Simulation summary

Formula	Symmetry	System	Functional	Result	measured
Ru4Al3B2	P4/mmm	neutral missing B atom, 36-atom cell	BEEF-vdW	DOS near E_F (about ±0.4 eV) 0.418 states/eV per atom	-
Ruddlesden-Popper strontium orthotitanate	I4/mmm	Cd substitutional on Ti, 1 in 5	HSE06	calculated largest gap near E_F 2.505 eV; calculated energy gap between occupied and unoccupied states 0.756 eV; net magnetic moment of the simulation cell (spin only) 2 μ_B; largest single-site spin moment (m_max) 0.337 μ_B	undoped Sr2TiO4 (Ruddlesden-Popper n=1 layered perovskite, tetragonal, I4/mmm): band gap = 3.33 eV (powder, UV-Vis diffuse reflectance)